Compound  Symmetry  System  Method  Remark  ρ(300 K) [μΩ-cm]  measured
ordered Hf$_{0.5}$Ti$_{0.5}$N  P4/nmm  superlattice period 2 + 2  GGA-PBEsol  -  24  -
rock-salt ZrC  Fm-3m  +0.75% biaxial strain in the (001) plane  GGA-PBEsol  -  17  unstrained ZrC (NaCl type (B1), Fm-3m): resistivity 61 μΩ cm (300 K, 98% dense)
NiB  Cmcm  -0.8% biaxial strain in the (100) plane  GGA-PBEsol  -  10  unstrained NiB (Cmcm): resistivity 50 μΩ cm (298 K)
TaWGe$_{4}$  P4/mmm  constrained to the TaWSi$_{4}$ lattice  GGA-PBEsol  -  12  -
CsCl-type YAu  -  -  r2SCAN meta-GGA  -  26  -
TaNbMo2  Fm-3m  on the lattice of TaWMo2  r2SCAN meta-GGA  -  4  -
ordered Ta$_{0.4}$Nb$_{0.6}$  R$\bar{3}$m  -  GGA-PBEsol  -  19  -
TiAl  P4/nmm  superlattice period 4 + 4  GGA-PBEsol  -  31  TiAl (phase not stated): resistivity 48.5 μΩ cm (fused sample)
ordered Ta$_{0.5}$Nb$_{0.5}$W  F$\bar{4}$3m  -  r2SCAN meta-GGA  -  7  -
AlNbRu$_{2}$  P4/mmm  -  GGA-PBEsol  -  13  -
rock-salt YS  Fm-3m  +2% uniaxial strain along [110], other dimensions held  r2SCAN meta-GGA  -  31  -
AlB2-type MgB2  P6/mmm  -1.5% uniaxial strain along [11-20]  GGA-PBEsol  doubtful  6  unstrained MgB2 (P6/mmm): resistivity 9.6 μΩ cm (polycrystal, 300 K)